We ran LDA on a 2D slab of monoclinic ordered BiSbSe1.5Te0.5S in Pm (2L) (remark: doubtful) and found that its E_vac − E_VBM is 5.69 eV.
We ran PBE+D3(BJ) on cubic InAs in F-43m and found that its atomic volume is 28.4 Å^3/atom. Measurements on InAs (F-43m) find a volume of 27.79 Å³/atom (diffraction).
We ran PET-OMat-S (machine-learned potential) on the (001) surface of rock-salt PbTe in Fm-3m (16.4 Å film) and found that its specific surface energy is 0.14 J/m².
When Ga substituting for Al (next to 6 Al, 2 Co, 2 Rh and 4 Ru) in Ru4RhCoAl6 in P4mm (8.33% Ga) is calculated with PBEsol (remark: doubtful), the DOS within ~0.4 eV of EF is 0.552 states/eV per atom.
When the (010) surface of W5Mo in Cmmm (4.5 Å film) is calculated with LDA, the DOS within ~0.2 eV of EF is 0.984 states/eV per atom.
When a 2D slab of rhombohedral ordered In0.5Ga0.5Se in R3m (2L) is calculated with PBEsol+D3(BJ) (remark: doubtful), the EA is 4.42 eV.
We ran PBE on the rhombohedral ordered Hg0.5Cd0.5Se0.5Te0.5 (11-20) surface in R3m (film 4.6 angstroms in thickness) and found that its specific surface energy is 0.12 J/m².
When LiI in Fm-3m is calculated with HSE06@PBE, the computed minimum direct band gap is 5.460 eV. In experiments on it, the optical gap is 5.94 eV (lowest exciton peak).
We ran PBE on the (11-20) surface of HfMoC in P3m1 (4.7 Å film) and found that its average nearest-neighbor distance ⟨dNN⟩ is 2.085 Å, its z_max − z_min of the slab's atomic positions is 3.133 Å and its shortest interatomic distance d_min is 2.001 Å.
We ran HSE06@PBE on the (11-20) surface of In2AlP2As in P3m1 (8.3 Å film) and found that its computed minimum direct band gap is 2.007 eV.
When the (11-20) surface of TaNbC2 in R-3m (9.4 Å film) is calculated with PET-MAD-S 1.6 (machine-learned potential), the specific surface energy is 3.43 J/m².
We ran PET-OMAD-S (machine-learned potential) on FeB-type TiSi in Pnma and found that its ΔHf is -0.86 eV atom⁻¹. Experimentally, TiSi (Pnma) has a formation enthalpy of -39.2 kcal/mol (298 K).
When monoclinic CoRuGeSi in P21 is calculated with MACE-MPA-0 (machine-learned potential), the bulk modulus B is 188 GPa.
When a 2D slab of monoclinic ordered W0.5Mo0.5Se2 in C2/m (2L) is calculated with PBE+D3(BJ), the average nearest-neighbor distance ⟨dNN⟩ is 2.533 Å, the thickness excluding van der Waals radii is 9.760 Å and the average spacing between adjacent layers is 6.396 Å.
When the tetragonal Ru2TiTa (110) surface in P4/mmm (film 8.8 angstroms in thickness) is calculated with PBE, the average nearest-neighbor distance ⟨dNN⟩ is 2.631 Å, the z_max − z_min of the slab's atomic positions is 6.758 Å and the shortest interatomic distance d_min is 2.554 Å.
When rhombohedral CdAu in R-3m is calculated with WC, the DOS within ~0.4 eV of EF is 0.307 states/eV per atom.